Computed values

At the TM level, TaNb2HfN4 (Pmm2) shows an electronic density of states near the Fermi level (within about 0.2 eV) of 0.397 states/eV per atom. According to SOGGA11, ZrSiC2 (P3m1, trigonal) (under 5 GPa) has a calculated min. direct gap of 0.971 eV. When Pt (Fm-3m) is measured, the volume is 15.08 Å³/atom (diffraction). At the PBEsol level, Pt (platinum) (P63/mmc, hexagonal) shows an atomic volume of 15.1 Å³ per atom. At the r²SCAN+D3(BJ) level, Pt3Au6Zn2Hg (Cmm2, orthorhombic) shows a formation enthalpy of -0.13 eV atom⁻¹.